Computed values

PBE0@PBE predicts that Sb2SSeTe (space group R3m) (+0.75% biaxial strain in the (0001) plane) has a calculated smallest valence-to-conduction band gap at the same k-point of 1.040 eV. PBEsol gives CoHgO₄Pb₂ (space group #123) an E_f of -0.8 eV per atom. SevenNet-l3i5 (machine-learned potential) gives Al₂CuO₄Tl (space group #187) an E_f of -2.0 eV per atom. r2SCAN predicts that MoTe₄W (space group #187) (remark: doubtful) has a mh* (harmonic average over directions) of 0.540 m₀. PBEsol0 gives diamond cubic Si (space group Fd-3m) a calculated smallest valence-to-conduction band gap at the same k-point of 3.955 eV. In experiments on Si (Fd-3m), the smallest direct gap is 3.4 eV (298 K, at Γ). PBE predicts that Ba₂O₆TiZr (space group #225) has an average volume per atom of 14 Å³ per atom. LDA predicts that BrClInTl (space group #99) (ε_[001] = -1%, uniaxial) (remark: doubtful) has a mh* (harmonic average over directions) of 0.213 m₀. MACE-MPA-0 (machine-learned potential) gives BiCl₂CuS (space group #63) (ε_[010] = -3%, uniaxial) an average volume per atom of 23 Å³ per atom. Measurements on unstrained BiCl2CuS (Cmcm) find a volume of 21.81 Å³/atom (diffraction). PBEsol predicts that Mg2SSe (space group R-3m) (+1.2% biaxial strain in the (11-20) plane) has a cell length c of 18.64 Å, a crystal density of 3.467 g cm⁻³, an average nearest-neighbour interatomic distance of 2.648 Å, a distance from magnesium to the closest atom in its first coordination shell of 2.629 Å, a maximum distance from Mg to its first-shell neighbors of 2.722 Å and a strain along the (112̄0) plane normal of -0.656 %. SevenNet-l3i5 (machine-learned potential) gives CdS₅Sn₄ (space group #139) (remark: without LO-TO splitting) an ω_max(Γ) of 229 cm-1. LDA predicts that InO₃Sc (space group #155) has a calculated energy band gap of 2.6 eV. LDA gives γ-N₃Nb₄ (space group #139) ((001) biaxial strain, ε = +3%) a N(E) within ~0.2 eV of EF of 0.430 states/eV per atom. PBE gives HgMgSe₂ (space group #156) an elastic tensor component C33 of 70.77 GPa, an elastic tensor component C44 of 12.12 GPa, a Hill-averaged Poisson ratio of 0.352, an aggregate compressional wave velocity VP of 3.370 km/s, a shear sound speed (polycrystalline) of 1.611 km/s and a Debye temperature (elastic) of 175.9 K. PBE predicts that HZO (space group #7) (external pressure of 16 GPa) (remark: doubtful) has a mh* (harmonic average over directions) of 1.457 m₀. PET-OMat-S (machine-learned potential) predicts that a nanosheet of GaInTe₃ has an average in-plane Young's modulus Y2D of 45.05 N/m. HSEsol gives Cd₅MgS₃Se₃ (space group #6) a calculated energy band gap of 1.9 eV.